DFT results

| formula | space group | functional | volume [Å³ per atom] | expt. |
|---|---|---|---|---|
| GaGe3 | I-42d | r²SCAN+rVV10 | 23 | - |
| YLa4ON4 | Cm | r²SCAN+rVV10 | 17 | - |
| Pt2SbTe3 | P-3m1 | r2SCAN | 25 | - |
| DyPtIn | P-62m | r2SCAN | 21 | volume = 21.29 Å³/atom (diffraction) |
| Cr2C6SbTe2 | P-6m2 | SCAN | 18 | - |
| Ga4Pt6Y | P-6m2 | r2SCAN | 17 | - |
| WTa4Se2 | I4/mmm | r²SCAN+D4 | 19 | - |
| Ag2Ru2Ti3 | I4/mmm | r2SCAN | 16 | - |